Simulation summary

SrSi2 (space group P4132), Ba substituting for Sr, 6.25% Ba by DFT (r2SCAN) -> a-axis length 6.556 Å, average distance from the dopant site to its 8 nearest neighbors 3.335 Å, relative variation of the volume per atom 0.764 %
Ag4BrCl3 (space group P-43m) by r2SCAN+D3(BJ) -> largest normal-mode wavenumber at the simulation cell's Brillouin-zone center 202.2 cm^-1, formation energy referenced to the F-43m phases of AgBr and AgCl 0.544 meV atom⁻¹
Ti2Mo2CN (space group I-4m2), neutral Mo vacancy, 30-atom cell, from the pure elements by DFT (PBEsol) -> energy of formation 2.60 eV
Nb3Sb (space group P42/mmc), Ti substituting for Nb (site 2 of 2), under -1.6% of biaxial strain in the (001) plane, 4.17% Ti by DFT (PBEsol) -> a-axis length 5.151 Å, unit-cell parameter c 5.287 Å, average distance from the dopant site to its 14 nearest neighbors 3.008 Å, relative variation of the volume per atom -0.162 %
CaC2-type C2La(001) slab, 13.1 Å film by PBE+rVV10L -> WF 4.07 eV
alpha-Cr(001) slab, 9.8 Å film by DFT (r2SCAN) (remark: doubtful) -> magnetization M 0.58 Bohr magnetons per atom
cubic Cs2I6Zr(111) slab, 20.0 Å film by HSE06@PBE -> calculated lowest direct bandgap 3.122 eV
rocksalt CTa (space group Fm-3m, cubic), neutral interstitial nitrogen atom (N_i), 32-atom cell, Ta-rich by DFT (PBE) -> energy of formation 4.07 eV
rhombohedral ordered Mg0.5Zn0.5O(11-20) slab (space group R-3m, rhombohedral), 7.5 Å film by DFT (PBE) -> ionisation energy 4.72 eV
monoclinic ordered Si0.5Ge0.2Sn0.3 (space group Cm, monoclinic) by DFT (PBE) -> DOS within ~0.4 eV of EF 0.093 states/eV per atom
tetragonal ordered InP0.125As0.875 (space group I-42m, tetragonal), neutral phosphorus-on-arsenic antisite (P_As) (site 2 of 3), 32-atom cell, from the pure elements by DFT (PBE) (remark: doubtful: it includes the strain energy of another functional's geometry) -> energy of formation -0.08 eV
tetragonal ClFLi2(110) slab (space group P4/mmm, tetragonal), 11.9 Å film by HSE06@PBE (remark: doubtful: the cells may differ in a second way, such as a distortion that only some of them made, so their differences needn't come from the stated change) -> ionisation energy 8.73 eV
orthorhombic AlCuNiRh (space group Pmm2, orthorhombic) by DFT (PBEsol) -> DOS within ~0.2 eV of EF 0.853 states/eV per atom, mean Fermi speed 2.738 10⁵ m/s, arithmetic mean of the Voigt and Reuss shear moduli 67.97 GPa, Young's modulus (Voigt–Reuss–Hill average) 182.7 GPa, Poisson's ratio (Hill) 0.344, longitudinal sound velocity vl (polycrystalline) 5.777 km s⁻¹
MoS3SeTa, 2D slab by MACE-MPA-0 (machine-learned potential) -> ΔE_mix vs. isostructural 2D TaMoSe4 and 2D TaMoS4 -7.502 meV atom⁻¹
monoclinic ordered Si1.5Ge1.5N4 (space group Pm, monoclinic), neutral nitrogen-site vacancy (V_N) (site 7 of 8), 28-atom cell, from the pure elements by PET-OMat-S (machine-learned potential) -> energy of formation 2.74 eV
BiSbTe3 (space group R3m), sheet, 2 layers by r2SCAN+rVV10 (remark: doubtful) -> electron affinity χ 4.38 eV
monoclinic Mo2S6W (space group Cm, monoclinic), 2D slab, 2 layers by hybrid DFT (HSE06) (remark: doubtful) -> electron affinity χ 4.10 eV
zincblende BP(110) slab (space group F-43m, cubic), 7.9 Å film by DFT (LDA) -> ionisation energy 5.82 eV
orthorhombic GaIn2P3(100) slab (space group Imm2, orthorhombic), 6.0 Å film by PW91 -> electron affinity χ 4.68 eV
PbSnSSe (space group Pmm2), neutral S vacancy, 32-atom cell, from the pure elements by DFT (PBEsol) -> energy of formation 1.82 eV
rhombohedral Al3Ni (space group R-3m, rhombohedral) by MEAM (force field) -> cell volume per atom 14.7 Å³/atom
CoMnNiPt, slab model of the (110) surface, about 8 Å thick (on the ordered crystal's own axes), with W for the outermost Mn by DFT (r2SCAN) -> magnetization M 0.97 Bohr magnetons per atom
monoclinic H6Hf2Ti3Zr (space group Pm, monoclinic) by DFT (PBE) -> E_form -0.36 eV atom⁻¹
orthorhombic CdSe (space group Cmc2_1, orthorhombic), neutral interstitial cadmium (Cd_i), under -0.8% of biaxial strain in the (11-20) plane, 32-atom cell, Cd-rich by PET-OMat-S (machine-learned potential) -> energy of formation 1.71 eV
tetragonal Co3Fe2Ni3 (space group P-4m2, tetragonal) by DFT (PBEsol) -> a-axis length 3.505 Å, unit-cell parameter c 6.876 Å
tetragonal ordered Al0.5Ga0.5P (space group P-4m2, tetragonal) by PBEsol+D3 -> cell volume per atom 20.3 Å³/atom
monoclinic ordered Ge0.5Si0.5O2(001) slab (space group P2/c, monoclinic), 4.7 Å film by DFT (r2SCAN) -> electron affinity χ 3.55 eV
rhombohedral S3Sb2 (space group R-3m, rhombohedral), 2D slab, 1 layer by HSE06@PBE -> electron affinity χ 4.86 eV
tetragonal AlLa2O12Sc3Y2 (space group P-4, tetragonal) by DFT (PBEsol) (remark: doubtful) -> hole effective mass (harmonic mean over directions) 1.003 mₑ
Cd2Hg2SeTe3 (space group P3m1), As substituting for Se, 1 in 4 by DFT (LDA) (remark: doubtful: the moment doesn't fit the electron count, so bands are partly filled on this k-mesh) -> total magnetization of the cell 0.544 μB, maximum spin magnetic moment on a single atom 0.030 μB
rocksalt MnO(001) slab (space group Fm-3m, cubic), 11.1 Å film by DFT (PBE) (remark: not the ground state) -> magnetization M 2.43 Bohr magnetons per atom
monoclinic Ga2O3(100) slab, 17.7 Å film by HSE06@PBE -> electron affinity χ 4.11 eV; vs lab value: electron affinity = 4 eV (single crystal, (100) face, photoemission spectroscopy)